DFT results

Fe₅B₂Si in I4/mcm, #140, +1.5% uniaxial deformation along [001] / RPBE / net magnetic moment: 1.11 μB/atom; vs expt.: unstrained Fe5B2Si (tetragonal Cr5B3 type, I4/mcm): saturation moment per atom = 1.133 μB (ceramic, 5 K, SQUID magnetometry)
FePtPdNi in Pmm2, #25 / WC / net magnetic moment: 1.13 μB/atom
Mn₃Ga in Pm-3n, #223 / DFT-PBE / net magnetic moment: 0.20 μB/atom; vs expt.: Mn3Ga (D022, I4/mmm): saturation moment per atom = 0.26 μB
H₁₂CuGeN₂O₆ in P-1, #2 / vdW-DF-C09 / net magnetic moment: 0.05 μB/atom
FeCo3S8 in R-3, -2% biaxial strain in the (0001) plane / DFT (LDA) / net magnetic moment: 0.20 μB/atom
Mn₅O₈ in C2/m, #12, +1% (001) biaxial strain / DFT-PBEsol (remark: doubtful: this method may have relaxed the cell to another structure than the given one) / net magnetic moment: 0.08 μB/atom
MnPtTe₂ in Pmma, #51, +1% uniaxial deformation along [100] / DFT-PBE / net magnetic moment: 0.79 μB/atom
VSnS₄ in P-3m1, #164, uniaxial [1-100] strain of +2%, laterally clamped / PBE+D3(BJ) / net magnetic moment: 0.17 μB/atom